Lattice constant c: theory against experiment

stannite Cu2HgSnTe4. Calculations give 12.37 Å with r²SCAN. Experiment gives 12.28 Å (tetragonal) and 12.263 Å (tetragonal).

D019 Co3Mo. Calculations give 4.029 Å with PBEsol, 4.113 Å with r²SCAN and 4.084 Å with PBE. Experiment gives 4.119 Å (κ, MgCd3 type).

NpB2C (R-3m). Calculations give 10.48 Å with PBEsol. In the lab it is 10.769 Å (ThB2C-type rhombohedral, single crystal, 295 K, hexagonal setting, single-crystal X-ray diffraction).

Rb2ReF6 (P-3m1). Calculations give 4.749 Å with PBEsol and 4.921 Å with PBE. Experiment gives 4.77 Å (trigonal) and 4.718 Å (single crystal, 100 K, single-crystal X-ray diffraction).

K2PtF6 (P-3m1). Calculations give 4.602 Å with PBEsol and 4.775 Å with PBE. Measurements give 4.635 Å (298 K, powder X-ray diffraction).

TiP (P63/mmc). Calculations give 11.69 Å with r²SCAN, 11.62 Å with PBEsol and 11.71 Å with PBE. In the lab it is 11.65 Å (TiP type) and 11.703 Å (TiP type, hexagonal).

YCu2Ge2 (I4/mmm). Calculations give 10.19 Å with PBEsol and 10.25 Å with r²SCAN. In the lab it is 10.303 Å (CeAl2Ga2 type).

beta-AgI (P63mc). Calculations give 7.331 Å with LDA, 7.449 Å with PBEsol and 7.596 Å with r²SCAN. Experiment gives 7.49 Å (wurtzite, 93 K), 7.524 Å (wurtzite, 298 K), 7.52 Å (β (wurtzite), 296 K, neutron diffraction) and 7.494 Å (wurtzite, 298 K).

Gd3Ni7B2 (P63/mmc). Calculations give 14.36 Å with PBE+U. Measurements give 14.26 Å (298 K).

MgRuSn4 (I4/mcm). Calculations give 11.23 Å with PBEsol, 11.29 Å with r²SCAN and 11.39 Å with PBE. Measurements give 11.181 Å (diffraction).

ThGe2 (I41/amd). Calculations give 16.86 Å with r²SCAN. Experiment gives 14.22 Å (α, x-ray diffraction) and 14.202 Å (α, Cc (ThSi2 type)).

hcp Pb. Calculations give 5.802 Å with r²SCAN, 5.832 Å with PBEsol and 5.849 Å with PBE. In the lab it is 5.59 Å (diffraction).